Computed values

Calculations on CdMg3O4 (P3m1) with AM05 yield a V/N of 13 A^3/atom.
Calculations on Li2AgAlN2 (Pmn21) with SCAN yield a direction-averaged hole mass mh (harmonic mean) of 1.768 mₑ.
Calculations on B1 cadmium oxide with PBEsol yield a G_Hill of 48.18 GPa, a VRH-averaged elastic modulus E of 130.2 GPa and an elastic stiffness coefficient c44 of 46.26 GPa.
Calculations on CaPd2As2 (I4/mmm) (-4.5% biaxial strain in the (001) plane, other dimensions held) with PBEsol yield a lowest zone-centre optic mode frequency (negative when imaginary) of 79.00 cm-1.
Calculations on Cd2SbBr (P3m1) with PET-OMat-S (machine-learned potential) yield an elastic stiffness coefficient c44 of 4.11 GPa, a Poisson's ratio (Hill) of 0.406, a longitudinal wave velocity of the polycrystalline aggregate of 2.278 km s⁻¹, a transverse acoustic velocity vT in polycrystalline form of 0.906 km s⁻¹ and an elastic Debye temperature θD of 91.45 K.
With LDA, we obtain for Ga4TeSe2S (P3m1) (remark: doubtful: it includes the strain energy of another functional's geometry) a formation enthalpy of -0.5 eV atom⁻¹.
Calculations on Sc2Sb2Te3 (R-3m) with PET-MAD-S 1.6 (machine-learned potential) (remark: doubtful: it includes the strain energy of another functional's geometry) yield a formation enthalpy of -0.2 eV atom⁻¹.
With mBJ, we obtain for YSc4GaN6 (Cm) (-0.5% biaxial strain in the (100) plane) a calculated bandgap energy of 1.4 eV.
Calculations on SnSi3 (P3m1) with PBEsol yield a V/N of 23 A^3/atom.
Calculations on tungsten sulfoselenide (WSeS) (P-6m2) ((0001) in-plane biaxial strain of +1.2%) with HSE06@PBE yield a calculated bandgap energy of 1.0 eV. Measurements on WSeS (P3m1) find an optical gap of 1.89 eV (film, 1 layer, 4 K, reflectance contrast and photoluminescence).
Calculations on Mn2Co2N (Cmmm) (+1.5% uniaxial strain along [100], other dimensions held) with PBEsol yield an electronic DOS in a window of about ±0.2 eV centered on the Fermi energy of 0.777 states/eV per atom, a near-EF spin polarization of 14.78 %, a largest atomic spin magnetic moment of 2.567 Bohr magnetons, a strain-induced change in total energy of 2.180 meV atom⁻¹ and a longitudinal stress in uniaxial tension (+) or compression (−) of 4.432 GPa.
Calculations on YSc2In3N6 (C2/m) (+0.8% uniaxial strain parallel to [010]) with PBEsol yield a cell length a of 10.35 Å, a cell length b of 4.670 Å, a length of lattice vector c of 6.536 Å, a calculated density of 6.744 g/cm3, a mean nearest-neighbour distance of 2.256 Å and a minimum first-shell distance around Y of 2.335 Å.
Calculations on 2H-CuAlO2 (P63/mmc) with GW (G0W0 from PBE) yield a calculated bandgap energy of 3.1 eV.
With mBJ, we obtain for Be3ZnS2Se2 (P3m1) a calculated bandgap energy of 4.1 eV.
With PBE, we obtain for alpha-tungsten trioxide (P4/nmm) ((110) in-plane biaxial strain of -4.5%) (remark: without LO-TO splitting) a highest phonon wavenumber at q = 0 (without LO–TO splitting) of 1156 cm-1.
With r2SCAN, we obtain for CaZnO2 (R-3m) (R-3m atomic arrangement with 38% mixed pairs) a calculated density of 4.937 g/cm3, a mean nearest-neighbour distance of 2.238 Å, a cell length a of 3.225 Å and a length of lattice vector c of 61.60 Å.